tetragonal NbRuCoAl [P4mm] by r²SCAN → density of states within about 0.2 eV of the Fermi energy 0.667 states/eV per atom, average Fermi velocity 3.052 10⁵ m/s
rhombohedral Mn2CoCuSb2 [R3m] by PET-OMat-S (machine-learned potential) → stiffness matrix element C44 46.88 GPa
Sr2HfRuO6 [C2/m] by MACE-MPA-0 (machine-learned potential) → ΔH_f -2.73 eV/atom
tetragonal K3TaNb2O9 [P4mm], uniaxial strain ε = +3% along [110] by PBEsol → calculated direct gap E_g,dir 2.098 eV
tetragonal HfSe2 [P4_2/nmc] by HSE06@PBE → calculated direct gap E_g,dir 1.040 eV; vs experimental value: HfSe2 (1T, P-3m1): smallest direct gap 2.02 eV (reflectivity)
tetragonal Fe4Pt5Ni7 [P-4m2], +3% shear deformation between [100] and [001] by EAM (force field) → E(ε) − E(0) 3.033 meV atom⁻¹, τ 2.732 GPa
trigonal Sc2YN3 [P-3m1] by mBJ → electron effective mass m* 0.32 m₀
CoFe [Cmmm] by rSCAN → magnetic moment 2.29 μB per atom; vs experimental value: CoFe (Pm-3m): saturation moment per atom 2.42 μB (ordered alloy)
rhombohedral Li3Zr2Ir3B [R3m] by PET-OMat-S (machine-learned potential) → ΔH_f -0.43 eV/atom
tetragonal TiTa2Nb2Ru5 [P4/mmm] by MS2 → density of states within about 0.2 eV of the Fermi energy 0.862 states/eV per atom
tetragonal Li2PbSb2O7 [I4/mmm] by PBE → V/N 12.9 A^3/atom
monoclinic ordered NiSi0.25Ge0.75 [Pm], +2.4% shear deformation between [001] and [010] by optB88-vdW → density of states within about 0.2 eV of the Fermi energy 0.313 states/eV per atom, E(ε) − E(0) 1.731 meV atom⁻¹, τ 1.651 GPa
tetragonal ThFe4Al8 [I4/mmm], uniaxial strain ε = +0.75% along [110] by PBEsol → lattice parameter a 8.734 Å, unit cell dimension c 4.983 Å, calculated density 5.865 g cm⁻³, mean NN distance 2.586 Å, shortest bond length from Fe to its first coordination sphere 2.491 Å, maximum distance from Fe to its first-shell neighbors 2.658 Å
hexagonal MoReTe4 [P-6m2], 2 GPa by rev-vdW-DF2 → lattice parameter a 3.539 Å, unit cell dimension c 13.42 Å, calculated density 9.041 g cm⁻³, mean NN distance 2.709 Å, shortest bond length from Te to its first coordination sphere 2.691 Å, maximum distance from Te to its first-shell neighbors 2.727 Å
orthorhombic Ag3In [Cmmm] by PBEsol → density of states within about 0.2 eV of the Fermi energy 0.302 states/eV per atom
cubic perovskite BaMoO3 [Pm-3m], at 6 GPa by PBEsol (remark: without LO-TO splitting) → highest-frequency Γ mode without LO–TO splitting 607 1/cm
trigonal In3NAsSb [P3m1], biaxial ε_∥ = +1.6%, (0001) plane by r²SCAN → density of states within about 0.4 eV of the Fermi energy 0.121 states/eV per atom, E(ε) − E(0) 3.855 meV atom⁻¹, mean biaxial stress (tension positive) 1.494 GPa
WMoSe2Te2 [P-6m2], +0.5% biaxial strain in the (0001) plane by MACE-MPA-0+D3(BJ) (machine-learned potential) → V/N 22.5 A^3/atom
cubic ScTe [Fm-3m] by r²SCAN → density of states within about 0.2 eV of the Fermi energy 0.760 states/eV per atom, average Fermi velocity 5.596 10⁵ m/s
orthorhombic ordered Hf0.5Zr0.5Si2 [Pmma], biaxial ε_∥ = +0.5%, (010) plane by PBE → density of states within about 0.4 eV of the Fermi energy 0.254 states/eV per atom, E(ε) − E(0) 0.613 meV atom⁻¹, mean biaxial stress (tension positive) 1.198 GPa
zinc-blende Si0.5Sn0.5 by PBE → relative total energy (Cm phase taken as zero) -11.28 meV atom⁻¹
orthorhombic ordered In0.5Ga0.5O [Pna2_1] by LDA (remark: doubtful: it includes the strain energy of another functional's geometry) → ΔH_f -1.48 eV/atom
trigonal CaMg2Bi2 [P-3m1], (0001) biaxial strain, ε_∥ = +1%, ε_⊥ = 0 by r²SCAN (remark: without LO-TO splitting) → highest-frequency Γ mode without LO–TO splitting 237 1/cm
cubic HfSiO4 [F-43m] by r²SCAN → V/N 22.8 A^3/atom; vs experimental value: HfSiO4 (I41/amd): volume 10.73 Å³/atom (diffraction)